| Crystal | Symmetry | Case | Functional | Remark | Result | experimental value |
|---|---|---|---|---|---|---|
| Br2HTl | - | (100)-oriented slab, ca. 7 Å thick, in the ordered crystal's own setting, outermost Br sites occupied by I | PBEsol | - | electron affinity χ 3.29 eV | - |
| Ag2S6TeV3 | P-62m | copper substitutional on silver, 1 out of 6 | HSE06 | - | electronic density of states near the Fermi level (within about 0.4 eV) 0.329 states/eV per atom | - |
| Mn4Ag3AuCu4Al4 | P-43m | - | PBEsol | - | calculated density 8.120 g/cm^3; average nearest-neighbour interatomic distance 2.634 Å; length of lattice vector a 6.086 Å; average distance d_avg from Au to the 8 nearest atoms 2.635 Å; average distance d_avg from Ag to the 8 nearest atoms 2.635 Å | - |
| CsYbI3 | Pnma | - | LDA | 4f levels left out | computed Eg 3.58 eV | - |
| BeTe2Zn | I-42d | gallium substitutional on zinc, 1 out of 8 | PBEsol | - | substitution energy E_sub 1.10 eV | - |
| AgAl2AuO4 (11-20) surface | P-6m2 | slab thickness = 7.2 Å | HSE12s | - | computed Eg 1.65 eV | - |
| YbBr2 | Pbca | (010) surface, 13.5 Å film | PBEsol | - | specific surface energy 0.42 J/m² | - |
| ε-NTa | P-62m | chromium substitutional on tantalum (6-fold site), 16.7% Cr-doped | TPSS | - | electronic density of states near the Fermi level (within about 0.4 eV) 0.325 states/eV per atom; spin polarization around the Fermi energy 58.39 %; net spin magnetic moment per cell 1.258 μB; largest atomic spin magnetic moment 1.553 μB | - |
| Al5CoTi | P4/mmm | - | EAM (force field) | doubtful: it relaxed to a cell whose proportions differ from the given one's by over 8% | atomic volume 17.2 Å^3/atom | - |
| Al3Cu2 (11-20) surface | P-3m1 | slab thickness = 8.2 Å | PBEsol | - | WF 4.49 eV | - |
| Al2Co2Ti | I4mm | - | PET-OMat-S (machine-learned potential) | without LO-TO splitting | ω_max(Γ) 350 cm^-1 | - |
| TeZn | P6422 | - | PET-OMat-S (machine-learned potential) | - | atomic volume 26.6 Å^3/atom | TeZn (F-43m): volume 28.22 Å³/atom (diffraction) |
| CuIn2MnS4 | I-42m | thallium substitutional on indium, 1 out of 8 | rMS-RPBEl | doubtful: it includes the strain energy of another functional's geometry | substitution energy E_sub -0.57 eV | - |
| MgPd3Sc2 | P-3m1 | - | PBEsol | - | computed Eg 0.00 eV | - |
| ordered CdS0.5Se0.5 | R3m | - | HSE06 | - | length of lattice vector a 4.251 Å; c lattice constant 83.42 Å | - |
| BeCd2SeTe2 (1 0 0) surface | I-4m2 | slab thickness = 8.5 Å | PET-OMat-S (machine-learned potential) | - | specific surface energy 0.23 J/m² | - |
| AgFeSc2 (1 1 0) surface | P4/mmm | slab thickness = 8.8 Å | r²SCAN | doubtful | WF 3.79 eV | - |
| O7Sb2Te2 | C2/m | - | r²SCAN | doubtful | CBM effective mass 0.74 m0 | - |
| wurtzite CSi | - | - | GFN1-xTB (tight binding) | - | isotropic shear modulus μ (Hill approximation) 132.9 GPa; isotropic Young's modulus in the Voigt–Reuss–Hill (VRH) scheme 327.2 GPa; elastic constant C11 396.5 GPa; elastic constant C12 121.8 GPa; elastic constant C13 80.01 GPa; elastic constant C33 469.4 GPa | CSi (4-layer polytype, P63mc): Young's modulus 405 GPa (ceramic, mixed 4H/6H, powder with 3.36 wt% O, 3.15 g/cm3); CSi (α, P63mc): shear modulus 178 GPa (ceramic, 298 K, sintered) |
| Hf2InNTi | P4/mmm | neutral indium antisite on the titanium site, 30-atom supercell | HSE06 | - | computed gap between the highest occupied and lowest unoccupied levels 0.000 eV | - |
| AuHgRbS2 | P-1 | arsenic substitutional on sulfur, 1 out of 12 | PBEsol | doubtful: the moment doesn't fit the electron count, so bands are partly filled on this k-mesh | net spin magnetic moment per cell 0.778 μB; largest atomic spin magnetic moment 0.155 μB | - |
| ordered Ga1.5Al0.5NAs (0 1 0) surface | Cm | slab thickness = 8.9 Å | LDA | doubtful: it includes the strain energy of another functional's geometry | specific surface energy 0.18 J/m² | - |
| ScPdP | Pnma | (001) surface, 3.7 Å film | HISS | doubtful: it includes the strain energy of another functional's geometry | specific surface energy 1.68 J/m² | - |
| MgAg2In | Fm-3m | (110) surface, 9.4 Å film | r²SCAN | - | specific surface energy 0.76 J/m² | - |